Computed values

When HfTiO4 (space group I-4m2) is calculated with DFT-PBE, the formation energy is -3.32 eV/atom. In experiments on HfTiO4 (orthorhombic alpha-PbO2 type, disordered, Pbcn), the formation enthalpy is -2034 kJ/mol (powder, 298 K, oxide-melt solution calorimetry with tabulated oxide enthalpies).
When GeBi4Te7 (space group P-3m1) (+6.75% shear strain between [11-20] and [1-100]) is calculated with GFN1-xTB (tight binding), the energy relative to the unstrained cell is 11.07 meV/atom and the shear stress is 1.704 GPa.